Volume: theory against experiment

PrCuSe2 (P21/c): calculated: r²SCAN 22.88 Å³/atom; r2SCANh 22.89 Å³/atom | experiment: 22.32 Å³/atom (diffraction)
LuAuSi (P-6m2): calculated: GGA-PBE 19.32 Å³/atom; GGA-PBEsol 18.52 Å³/atom; r²SCAN 18.99 Å³/atom | experiment: 18.79 Å³/atom (diffraction)
KNa2FeO3 (Pnma): calculated: r2SCAN+U 14.7 Å³/atom; r²SCAN 14.59 Å³/atom | experiment: 14.69 Å³/atom (diffraction)
In(IO3)2(OH)·H2O (P-1): calculated: r2SCAN+rVV10 12.46 Å³/atom | experiment: 13.04 Å³/atom (293 K, diffraction)
C18H12N4 (P-1): calculated: PET-OMAD-S+D3(BJ) (machine-learned potential) 10.2 Å³/atom; r2SCAN+rVV10 10.42 Å³/atom; r2SCAN+D3(BJ) 10.52 Å³/atom | experiment: 11.19 Å³/atom (295 K, diffraction)
Au2O3 (Fdd2): calculated: GGA-PBE 13.91 Å³/atom; LDA 12.63 Å³/atom; r²SCAN 13.25 Å³/atom | experiment: 12.95 Å³/atom (diffraction)
Cs4PbO3 (P21): calculated: r2SCAN+rVV10 28.51 Å³/atom | experiment: 29.84 Å³/atom (diffraction)
C6H11AuCl2S3 (P212121): calculated: optB88-vdW 12.29 Å³/atom; r2SCAN+D3(BJ)-ATM 12.2 Å³/atom; rVV10 12.15 Å³/atom | experiment: 12.50 Å³/atom (173 K, diffraction); 12.47 Å³/atom (173 K, diffraction)
perovskite NdScO3: calculated: GGA-PBE 13.19 Å³/atom; LDA 12.41 Å³/atom; r²SCAN 12.97 Å³/atom | experiment: 12.91 Å³/atom (diffraction)
ice IX (H2O): calculated: r²SCAN 8.14 Å³/atom | experiment: 8.59 Å³/atom (diffraction)
C5H6AgClN4O6 (P-1): calculated: r2SCAN+rVV10 10.4 Å³/atom | experiment: 11.02 Å³/atom (295 K, diffraction)
C12H6O2Br4 (C2): calculated: r2SCAN+rVV10 13.41 Å³/atom | experiment: 13.63 Å³/atom (90 K, diffraction)